Within HSE, ScAl3C3 (space group No. 194) is found to have a V/N of 12 A^3/atom. Experiment gives ScAl3C3 (P63/mmc) a volume of 11.68 Å³/atom (diffraction). Within r²SCAN, Sc2Ti2O7 (space group Fd-3m) is found to have a V/N of 11 A^3/atom. Cu4MnSe4 (space group No. 121) was studied in r²SCAN, where its V/N equals 19 A^3/atom. Within r2SCAN+rVV10, Na2PdS2 (space group No. 36) is found to have a V/N of 19 A^3/atom. NaBaNb2O6 (space group P4/mmm) was studied in r²SCAN, where its V/N equals 13 A^3/atom. Cu2CdSiS4 (space group No. 121) was studied in r²SCAN, where its V/N equals 19 A^3/atom. Measurements on Cu2CdSiS4 (Pmn21) find a volume of 19.24 Å³/atom (diffraction). Within r²SCAN, Hf6Os7Al16 (space group No. 225) is found to have a V/N of 16 A^3/atom. Zn4O3Te (space group No. 121) was studied in r²SCAN, where its V/N equals 15 A^3/atom. PaIr3 (space group Pm-3m) was studied in r²SCAN, where its V/N equals 17 A^3/atom. As measured, it has a volume of 16.57 Å³/atom (diffraction). Within HSE, Sr6CeO8 (space group Fm-3m) is found to have a V/N of 18 A^3/atom. Within r²SCAN, double perovskite Ca2ScSbO6 is found to have a V/N of 12 A^3/atom. Zn2TeSe (space group R3m) was studied in r2SCAN+rVV10, where its V/N equals 25 A^3/atom. Within r²SCAN, Na2ZnGeO4 (space group Pmn21) is found to have a V/N of 13 A^3/atom. Experimentally, Na2ZnGeO4 (Pc) has a volume of 13.26 Å³/atom (diffraction). UHf4N6 (space group Cmcm) was studied in r²SCAN, where its V/N equals 12 A^3/atom. Sr2Au3Ga (space group Cm) (no spin) was studied in r²SCAN, where its V/N equals 24 A^3/atom. 1:2 ordered perovskite Ba3CaNb2O9 was studied in r2SCANh, where its V/N equals 15 A^3/atom.